Calculated properties

## HfTa4B4C [Immm, #71]
PBE results
density: 13.59 g/cm3
atomisation energy per atom: 7.98 eV per atom
electronic DOS g(EF): 0.20 per eV per atom

## Li2TiO3 [C2/m, #12], ion: Li, by: vacancy
the learned potential PET-MAD (on structures that it relaxed and DFT didn't) results
vacancy-mediated Li migration barrier (MLIP): 0.59 eV
Li vacancy migration barrier for 3D diffusion (machine-learning potential): 0.98 eV

## CuCl2 [Pnnm, #58]
r²SCAN+rVV10 results
mean atomic volume: 21.0 Å3/atom
lab value: CuCl2 (C2/m): volume = 21.92 Å³/atom (diffraction)

## Mg4CdSeS4 [I-4, #82]
HSE06 results
calculated Eg^dir: 3.77 eV